First-principles data

HSEsol gives Cs$_{2}$Mg$_{2}$Te$_{3}$ (C2/m, #12) a computed smallest direct band-gap energy E$_{g}$,dir of 2.56 eV, a computed band gap including spin-orbit coupling of 2.40 eV, a crystal density of 4.17 g cm⁻³ and an energy relative to competing phases of 36 meV per atom. r2SCAN+U predicts that R-MnO$_{2}$ has a computed smallest direct band-gap energy E$_{g}$,dir of 1.85 eV. Experiment gives MnO2 (β, P42/mnm) a band gap of 0.26 eV. HSE06 predicts that LiLuO$_{2}$ (R-3m, #166) has a computed smallest direct band-gap energy E$_{g}$,dir of 6.31 eV, a crystal density of 7.66 g cm⁻³ and an energy relative to competing phases of 89 meV per atom. HSE06 gives Zn$_{2}$Mn$_{3}$O$_{8}$ (R-3m, #166) a computed smallest direct band-gap energy E$_{g}$,dir of 2.74 eV. HSE06 predicts that Lu$_{2}$O$_{2}$Se (P-3m1, #164) has a computed smallest direct band-gap energy E$_{g}$,dir of 3.17 eV. r2SCAN predicts that KLi$_{2}$AlF$_{6}$ (Cmcm, #63) has a computed smallest direct band-gap energy E$_{g}$,dir of 8.09 eV. HSE06 predicts that H2Si3O5 (Ama2) has a computed smallest direct band-gap energy E$_{g}$,dir of 8.23 eV. r2SCAN predicts that Zn$_{2}$B$_{2}$O$_{5}$ (P-1, #2) (no spin) has a computed smallest direct band-gap energy E$_{g}$,dir of 4.46 eV. HSE06 gives CsNaS (Pnma) a computed smallest direct band-gap energy E$_{g}$,dir of 3.56 eV and a crystal density of 3.49 g cm⁻³. HSE06 gives TlInSi2Se6 (P1) a computed smallest direct band-gap energy E$_{g}$,dir of 3.23 eV. HSE06 predicts that CsGaF$_{3}$ (Fm-3m, #225) has a computed smallest direct band-gap energy E$_{g}$,dir of 5.90 eV. HSE06 gives BaWO$_{4}$ (P6$_{2}$22, #180) a computed smallest direct band-gap energy E$_{g}$,dir of 6.32 eV. HSE06 gives LiSrAs (Pnma, #62) a computed smallest direct band-gap energy E$_{g}$,dir of 1.71 eV. HSE06 predicts that Fr$_{2}$GeRnF$_{6}$ (I4/mmm, #139) has a computed smallest direct band-gap energy E$_{g}$,dir of 6.75 eV. HSE06 gives Li$_{2}$CaSiO$_{4}$ (I-42m, #121) a computed smallest direct band-gap energy E$_{g}$,dir of 7.70 eV, a crystal density of 2.95 g cm⁻³ and an energy relative to competing phases of -9 meV per atom. HSE06 gives Y2Be4O7 (P-4) a computed smallest direct band-gap energy E$_{g}$,dir of 3.26 eV. HSE06 predicts that SrC2O2N2 (P21/c) has a computed smallest direct band-gap energy E$_{g}$,dir of 3.83 eV. r2SCAN predicts that K2MgC4 (Pn-3m) has a computed smallest direct band-gap energy E$_{g}$,dir of 4.57 eV. HSE06 predicts that Ag$_{3}$PO$_{4}$ (R3c, #161) has a computed smallest direct band-gap energy E$_{g}$,dir of 2.11 eV. HSE06 gives TlBr$_{2}$ (I4$_{1}$/a, #88) a computed smallest direct band-gap energy E$_{g}$,dir of 2.52 eV. HSE06 predicts that tetragonal TlInTe$_{2}$ (I4/mcm, #140) has a computed smallest direct band-gap energy E$_{g}$,dir of 1.21 eV, a crystal density of 7.01 g cm⁻³ and an energy relative to competing phases of -72 meV per atom. HSE06 gives SbNS$_{2}$F$_{6}$ (C2/m, #12) a computed smallest direct band-gap energy E$_{g}$,dir of 3.07 eV. HSE06 predicts that NaOH (R3m, #160) has a computed smallest direct band-gap energy E$_{g}$,dir of 5.53 eV. r2SCAN+rVV10 predicts that Li4TiS4 (I222) (no spin) has a computed smallest direct band-gap energy E$_{g}$,dir of 2.76 eV. HSE06 predicts that NbBr$_{4}$ (Fdd2, #43) has a computed smallest direct band-gap energy E$_{g}$,dir of 1.13 eV. PBE gives GaSi$_{2}$Te (P-3m1, #164) a computed smallest direct band-gap energy E$_{g}$,dir of 1.15 eV. HSE06 predicts that Na$_{6}$PbO$_{5}$ (I4mm, #107) has a computed smallest direct band-gap energy E$_{g}$,dir of 2.79 eV, a crystal density of 4.30 g cm⁻³ and an energy relative to competing phases of -6 meV per atom. HSE06 gives CsSrCl3 (Pnma) a computed smallest direct band-gap energy E$_{g}$,dir of 6.82 eV. HSE06 predicts that RbNa$_{2}$BO$_{3}$ (Pmmn, #59) has a computed smallest direct band-gap energy E$_{g}$,dir of 4.62 eV. HSE06 predicts that ZrTiO4 (C2/m) has a computed smallest direct band-gap energy E$_{g}$,dir of 5.19 eV, a crystal density of 4.25 g cm⁻³ and an energy relative to competing phases of 28 meV per atom. Measurements on ZrTiO4 (alloy, Pbcn) find a band gap of 3.65 eV (diffuse reflectance at room temperature). Measurements on ZrTiO4 (orthorhombic, Pbcn) find a density of 5.15 g/cm³ (theoretical density from unit cell). r2SCAN+rVV10 gives KGaGeS$_{4}$ (C2, #5) a computed smallest direct band-gap energy E$_{g}$,dir of 2.30 eV. r2SCANh gives Ruddlesden-Popper Sr2SnO4 (I4/mmm) a computed smallest direct band-gap energy E$_{g}$,dir of 4.89 eV, a crystal density of 5.77 g cm⁻³ and an energy relative to competing phases of 6 meV per atom. Experiment gives Sr2SnO4 (Cmce) an optical gap of 4.6 eV (roughly, at an unstated temperature, by optical absorption).